DFT results

We ran PBEsol on Ba2TiNbO6 in P4/mmm (at 7.5 GPa) and found that its volume is 12.6 Å³/atom. When In3GaAl2N6 in Cm is calculated with PET-OMat-S (machine-learned potential), the formation energy is -0.45 eV/atom. We ran r2SCAN on tetragonal CaNi2Nb2O7 in I4/mmm and found that its net magnetic moment is 0.21 μB/atom. When chalcopyrite cadmium silicon arsenide in I-42d is calculated with PBE+D2, the calculated band gap is 0.37 eV. In experiments on CdSiAs2 (I-42d), the band gap is 1.6 eV.